First-principles data

With GW (G0W0 from PBE), we obtain for rhombohedral Tl3SbS3 [R3m] (+2.25% uniaxial strain parallel to [11-20]) a computed electronic band gap of 1.72 eV. In experiments on unstrained Tl3SbS3 (R3m), the band gap is 1.78 eV (optical spectroscopy).

Calculations on HfNbCN [R3m] (+1.5% biaxial strain in the (0001) plane) with PET-MAD-S 1.6 (machine-learned potential) yield a volume of 11.8 Å^3/atom.

With WC, we obtain for trigonal ordered In0.5Ga0.5Sb [P3m1] ((0001) in-plane biaxial strain of -2%) a volume of 31.2 Å^3/atom.

Calculations on cubic cobalt iron gallium oxide CoFeGa4O8 [F-43m] (at a pressure of 9 GPa) with LDA yield a highest spin magnetic moment among all atomic sites of 3.503 Bohr magnetons.